First-principles data

According to HSE06+D3, γ′-GaSe (space group R-3m) has a cell volume per atom of 25 A^3/atom. In the lab, GaSe (P63/mmc) shows a volume of 24.24 Å³/atom (diffraction). According to PBEsol, In2GaAl3P6 (space group C222) has a calculated minimum direct energy gap of 1.660 eV. At the HSE06 level, the Ni-In compound NiIn<sub>2</sub> (space group Fm-3m) (-1% equibiaxial strain in (001)) shows a lowest zone-center optical phonon frequency (negative if imaginary) of 135.6 cm^-1. According to LDA, KCs<sub>2</sub>At<sub>3</sub> (space group P-3m1) has an electron band mass of 0.26 m₀. According to r²SCAN, the thallium indium titanium oxide TlInTi<sub>2</sub>O<sub>7</sub> (space group C2) has a ρ<sub>calc</sub> of 5.635 g/cm³, an average nearest-neighbor distance of 1.889 angstrom, a cell length a of 6.596 angstrom, a b of 9.155 angstrom, a c-axis length of 5.239 angstrom and a conventional-cell β of 101.0 degrees. At the mBJ level, PbLaSbO<sub>6</sub> (space group P312) shows an electron band mass of 0.88 m₀. According to LDA, Rb2TlI3 (space group Immm) (+1.5% biaxial strain in the (001) plane, other dimensions held) (remark: without LO-TO splitting) has a top zone-centre optical mode of 91 cm^-1. At the PBEsol level, stannite-type InMn<sub>2</sub>CuSe<sub>4</sub> (-1.5% equibiaxial strain in (001)) shows a largest atomic spin magnetic moment of 3.981 μB, a strain energy E<sub>s</sub> of 1.649 meV atom⁻¹ and a mean in-plane stress (negative in compression) of -0.749 GPa. At the rev-vdW-DF2 level, the barium lanthanum tantalum oxide Ba<sub>2</sub>LaTaO<sub>6</sub> (space group R-3) (remark: doubtful: it includes the strain energy of another functional's geometry) shows an E<sub>f</sub> of -3.3 eV/atom. At the PET-OMat-S (machine-learned potential) level, aluminum arsenide (space group P4<sub>2</sub>/mnm) shows a cell volume per atom of 25 A^3/atom. Experimentally, AlAs (F-43m) has a volume of 22.67 Å³/atom (diffraction). At the PBEsol level, BaB2C2 (space group I4/mcm) shows an incompressibility of 126 GPa. According to PBEsol, Ge<sub>3</sub>Si<sub>4</sub>C<sub>7</sub> (space group R3m) has an incompressibility of 206 GPa. At the r2SCAN+D3(BJ) level, Sn<sub>3</sub>S<sub>5</sub>Se (space group P31m) (biaxially strained by +1.5% in the (0001) plane, cell otherwise fixed) shows an average nearest-neighbor distance of 2.593 angstrom, a minimum first-shell distance around Sn of 2.579 angstrom and a maximum distance from Sn to its first-shell neighbors of 2.699 angstrom. At the HSE06 level, AlIn<sub>3</sub>As<sub>2</sub>Sb<sub>2</sub> (space group P3m1) (at 2 gigapascals) shows a calculated bandgap energy of 0.0 eV. At the PBEsol level, the strontium titanium fluoride SrTiF<sub>5</sub> (space group C2/c) shows a net magnetic moment μ of 0.1 μB per atom. According to PET-OMat-S (machine-learned potential), the hafnium zirconium tantalum nitride HfZr<sub>2</sub>TaN<sub>4</sub> (space group P3m1) has a cell volume per atom of 12 A^3/atom. According to MACE-MPA-0 (machine-learned potential), KB<sub>3</sub>S<sub>5</sub> (space group P1) (ε_[010] = +1.2%, uniaxial) has a strain energy E<sub>s</sub> of 1.046 meV atom⁻¹ and a uniaxial stress σ (positive in tension) of 1.296 GPa. According to BLYP, vanadium monoselenide (space group P6<sub>3</sub>/mmc) (remark: not the ground state; without LO-TO splitting) has a top zone-centre optical mode of 228 cm^-1. At the MS-B86bl level, MoSi2 (space group P4/mmm) (remark: doubtful) shows an average Fermi velocity of 6.323 10⁵ m/s. According to PET-OMat-S (machine-learned potential), BeZn2SeTeS (space group Cm) has a cell volume per atom of 22 A^3/atom. At the HSE06 level, the Pd-Al compound Pd<sub>5</sub>Al<sub>3</sub> (space group Cmmm) shows a density of states within about 0.2 eV of the Fermi energy of 0.249 states/eV per atom. According to SevenNet-l3i5 (machine-learned potential), the barium magnesium oxide Ba<sub>3</sub>MgO (space group Pm-3m) has an incompressibility of 12 GPa. At the GW (G0W0 from HSE06) level, La<sub>4</sub>Se<sub>3</sub>SCl<sub>4</sub> (space group Pm) shows a calculated bandgap energy of 2.7 eV. According to rVV10, MoTi<sub>3</sub>S<sub>2</sub>Se<sub>6</sub> (space group Pmm2) has a density of states within about 0.4 eV of the Fermi energy of 0.515 states/eV per atom, a G<sub>VRH</sub> of 18.13 GPa, an E<sub>Hill</sub> of 47.98 GPa, an ω<sub>max</sub>(Γ) of the simulation cell of 359.5 cm^-1 and a Poisson's ratio (Hill) of 0.323.